## GaP (gallium monophosphide) (R-3m, No. 166)
r2SCAN+D4 results
cell volume per atom: 20.1 Å^3/atom
experimental value: GaP (F-43m): volume = 20.24 Å³/atom (diffraction)

## CdZnS2 (Ima2, No. 46)
GGA-PBE results
cell volume per atom: 23.0 Å^3/atom

## NaCuH2S2 (Pccm, No. 49)
GGA-PBE results
calculated Eg (direct): 1.568 eV

## Ta2ZrCN2 (Pm)
MACE-MPA-0 (machine-learned potential) results
bulk modulus K: 245 GPa

## SnGeC14 (P-4m2, No. 115), -1% biaxial strain in the (001) plane
GGA-PBE results
cell volume per atom: 7.6 Å^3/atom

## SnSb2Te4, sheet, -1.2% biaxial strain in its plane
PET-OMAD-S (machine-learned potential) results
lowest optical phonon frequency at Γ (imaginary shown as negative): 30.42 cm^-1

## In2Te5 (diindium pentatelluride) (I4/m, No. 87)
GGA-PBEsol results
ρ_calc: 6.196 g/cm^3
⟨dNN⟩: 2.856 Å
lattice constant a: 7.986 Å
c: 7.292 Å
⟨dNN⟩ (In site, 4-fold coordination): 2.829 Å

## L12 lanthanum tristannide (Pm-3m, No. 221), +1.5% uniaxial strain along [001]
r²SCAN results
remark: doubtful
density of states N(E) averaged over approximately EF ± 0.2 eV: 0.568 states/eV per atom
average vF: 6.456 10⁵ m/s

## PtPdNi2 (Cm, No. 8), spins ferromagnetic
LAK results
remark: doubtful: it includes the strain energy of another functional's geometry
formation enthalpy: -0.04 eV per atom

## LuO2 (P4/nmm)
GGA-PBE results
density of states N(E) averaged over approximately EF ± 0.2 eV: 0.338 states/eV per atom

## AlGa4BN6 (P3m1, No. 156)
GGA-PBEsol results
ρ_calc: 5.365 g/cm^3
⟨dNN⟩: 1.836 Å
lattice constant a: 3.081 Å
c: 15.09 Å
⟨dNN⟩ (Al site, 4-fold coordination): 1.890 Å

## SnHfSi2O8 (Cm, No. 8)
DFT-LDA results
remark: doubtful: it includes the strain energy of another functional's geometry
formation enthalpy: -2.85 eV per atom